{"formula": "sodium chloride", "case": "+2% [001] uniaxial strain", "observed": "NaCl (Fm-3m): highest zone-centre phonon 164 cm⁻¹ (film, far-infrared transmission)", "xc": "DFT-PBEsol", "remark": "without LO-TO splitting", "highest zone-center phonon frequency [cm-1]": 177}
{"formula": "Cu2ScN2I", "sg": "I-4m2", "xc": "DFT-r2SCAN", "density of states within about 0.2 eV of the Fermi level [states/eV per atom]": 0.300}
{"formula": "ordered PtGe0.25Si0.75", "sg": "Pm", "case": "+2.4% equibiaxial strain in (100), other strain components zero", "xc": "DFT-PBE", "mean distance to the nearest neighbour [Å]": 2.452, "shortest distance from Pt to its first shell of neighbours [Å]": 2.409, "longest distance from Pt to its first shell of neighbours [Å]": 3.140}
{"formula": "In3GaP4", "sg": "P-4m2", "case": "-1.6% biaxial strain in the (001) plane", "xc": "DFT-PBE", "strain normal to the (001) plane [%]": 1.580}
{"formula": "Sc2Ba2CuO6", "sg": "I4/mmm", "xc": "DFT-PBE", "formation energy [eV/atom]": -2.37}
{"formula": "indium phosphide", "case": "+2.4% equibiaxial strain in (001)", "observed": "unstrained InP (zincblende, F-43m): highest zone-centre phonon 308.2 cm⁻¹ (4.2 K, quoted from earlier work)", "xc": "SevenNet-l3i5+D3(BJ) (machine-learned potential)", "remark": "without LO-TO splitting", "highest zone-center phonon frequency [cm-1]": 331}
{"formula": "In4Ga2PSb5", "sg": "P3m1", "xc": "DFT-PBEsol", "calculated band gap [eV]": 0.00}
{"formula": "PbGe2SiO8", "sg": "C2", "case": "-0.5% [100] uniaxial strain", "xc": "DFT-PBE", "mean electron effective mass [m_e]": 0.68}
{"formula": "NaCl-type tin selenide", "observed": "SnSe (GeS-type orthorhombic (Phase I), Pnma): bulk modulus 39.8 GPa (powder, 300 K, EOS fit to synchrotron XRD P-V data)", "xc": "DFT (LDA)", "bulk modulus [GPa]": 59}
{"formula": "ordered Ba0.5Sr0.5HfO3", "sg": "P4/mmm", "xc": "DFT-PBE", "remark": "doubtful", "hole mass (harmonic mean over directions) [m_e]": 1.235}
{"formula": "cubic lead titanate", "case": "external pressure of 12 GPa", "observed": "PbTiO3 (P4mm) at ambient pressure: density 7.9 g/cm³ (single crystal); PbTiO3 (cubic perovskite, Pm-3m) at ambient pressure: a = 3.96 Å", "xc": "DFT-PBE", "lattice constant a [Å]": 3.889, "density [g/cm³]": 8.555, "mean distance to the nearest neighbour [Å]": 2.106, "shortest distance from Ti to its first shell of neighbours [Å]": 1.945, "longest distance from Ti to its first shell of neighbours [Å]": 1.945, "change in volume [%]": -5.902}
{"formula": "TiNbCo4", "sg": "F-43m", "xc": "DFT-r2SCAN", "remark": "doubtful", "largest spin moment on one atom [μB]": 1.512}
{"formula": "magnesium bromide", "sg": "P-3m1", "case": "at the lattice parameters of MgCl2", "xc": "PBEsol+D3", "calculated smallest direct gap [eV]": 4.845}
{"formula": "VW2MoSi8", "sg": "P2/m", "case": "+1% equibiaxial strain in (010)", "xc": "DFT-PBE", "density of states within about 0.4 eV of the Fermi level [states/eV per atom]": 0.262, "energy relative to the unstrained cell [meV/atom]": 4.288, "mean in-plane stress, positive in tension [GPa]": 5.030}
{"formula": "B2 LiAg", "xc": "DFT-r2SCAN", "density of states within about 0.2 eV of the Fermi level [states/eV per atom]": 0.281, "shear modulus (Hill average) [GPa]": 12.73, "Young's modulus (Hill average) [GPa]": 34.94, "elastic constant C11 [GPa]": 48.45, "elastic constant C12 [GPa]": 44.10, "elastic constant C44 [GPa]": 32.75}
{"formula": "tetramanganese nitride", "sg": "Pm-3m", "case": "+2.4% equibiaxial strain in (111)", "xc": "DFT-r2SCAN", "calculated band gap [eV]": 0.00}